Calculated properties

wurtzite ZnO by B3LYP → volume 12.3 Å³/atom [measured: volume 11.80 Å³/atom (diffraction)]